First-principles data

The neutral point defect Sn_Si (next to 2 Ge, 1 Si and 1 Sn) in SnGeSi (space group Pm) (24 atoms per supercell) was studied in PBE, where its average outward breathing displacement of the defect's nearest neighbours equals 0.172 angstrom and its largest host-atom relaxation distance equals 0.200 angstrom. Sn₂CdPb₃Se₆ (space group Cmmm) was studied in PBEsol, where its density of electronic states g(E) within roughly 0.4 eV on either side of the Fermi level equals 0.080 states/eV per atom. Within optB88-vdW, a sheet of 1T-TaSe2 (space group P-3m1) (2 layers) is found to have an electron work function of 5.01 eV. In experiments on TaSe2 (P63/mmc), the work function is 5.5 eV (film, 4 layers, in-situ ultraviolet photoemission). Within r2SCAN, ZnCd₂Cl₆ (space group P-3m1) is found to have a calculated widest band gap in the vicinity of the Fermi level of 4.298 eV and a calculated HOMO-LUMO energy gap ΔEHL of 4.298 eV.